With DFT (r2SCAN), we obtain for the Ti-Ir-Ga compound TiIr6Ga5 (space group Immm, #71) a volume per atom of 14.0 Å³ per atom. With r2SCAN+U, we obtain for Pu4PI5 (space group C2/m, #12) a volume per atom of 36.7 Å³ per atom. With r2SCAN+rVV10, we obtain for Rb3MgI5 (space group I4/mcm) a volume per atom of 42.5 Å³ per atom. Calculations on the Co-Ir compound Co4Ir (space group I4/m, #87) with DFT (r2SCAN) yield a volume per atom of 11.8 Å³ per atom. With DFT (r2SCAN), we obtain for the Sr-Au-Sn compound Sr2AuSn (space group P4/mmm, #123) a volume per atom of 30.6 Å³ per atom. With r2SCAN+rVV10, we obtain for Cs2YbBr2F2 (space group I4/mmm, #139) a volume per atom of 28.2 Å³ per atom. Calculations on the Ti-Pd-Pt compound TiPd2Pt9 (space group P4/mmm, #123) with DFT (r2SCAN) yield a volume per atom of 15.1 Å³ per atom. With r2SCAN+rVV10, we obtain for Ba5BiAs2 (barium bismuth arsenide) (space group I4/mcm, #140) a volume per atom of 39.5 Å³ per atom. Calculations on the Ba-La-Pd compound BaLa2Pd9 (space group R-3m, #166) with DFT (r2SCAN) yield a volume per atom of 19.6 Å³ per atom. With DFT (r2SCAN), we obtain for the Ti-Nb compound Ti5Nb3 (space group Pmm2, #25) a volume per atom of 17.7 Å³ per atom. Calculations on K3Ho2TmSe6 (potassium holmium thulium selenide) (space group C2/m, #12) with r2SCAN+rVV10 yield a volume per atom of 27.9 Å³ per atom. With DFT (r2SCAN), we obtain for La6Zn5Ge (lanthanum zinc germanide) (space group Cmmm, #65) a volume per atom of 26.5 Å³ per atom. Calculations on Y2Ir4AlGe3 (yttrium iridium aluminum germanide) (space group P-4m2, #115) with DFT (r2SCAN) yield a volume per atom of 17.7 Å³ per atom. Calculations on the Y-Ni-Zn compound YNi2Zn2 (space group I4/mmm, #139) with DFT (r2SCAN) yield a volume per atom of 15.8 Å³ per atom. As measured, C10H14Cl2MnN2O2 (P-1) has a volume of 10.40 Å³/atom (150 K, diffraction). With r2SCAN+rVV10, we obtain for C10H14Cl2MnN2O2 (space group P-1) a volume per atom of 10.0 Å³ per atom. With DFT (r2SCAN), we obtain for Sr3Pd16O32 (strontium palladium oxide) (space group P-1, #2) a volume per atom of 12.0 Å³ per atom. With DFT (r2SCAN), we obtain for Cs4Ga5Al (space group C2) a volume per atom of 48.2 Å³ per atom. Calculations on C10H10FN2O2V (space group C2/c, #15) with r2SCAN+rVV10 yield a volume per atom of 9.6 Å³ per atom. With DFT (r2SCAN), we obtain for the Sr-Ca-Mg-Sn compound SrCaMg2Sn2 (space group P-3m1, #164) a volume per atom of 28.4 Å³ per atom. Calculations on Cs2NaSmBr6 (cesium sodium samarium bromide) (space group Fm-3m, #225) with r2SCAN+rVV10 yield a volume per atom of 36.2 Å³ per atom. With DFT (r2SCAN), we obtain for the Ir-Pt-Zn compound Ir2PtZn4 (space group Cmmm, #65) a volume per atom of 15.0 Å³ per atom. Calculations on the Sc-Pt compound Sc7Pt3 (space group P6_3mc, #186) with DFT (r2SCAN) yield a volume per atom of 21.6 Å³ per atom. With r2SCAN+rVV10, we obtain for RbMgP (space group P4/nmm) a volume per atom of 26.3 Å³ per atom. Calculations on the Mn-Pd-Cu compound Mn2Pd7Cu2 (space group Imm2, #44) with DFT (r2SCAN) yield a volume per atom of 14.6 Å³ per atom.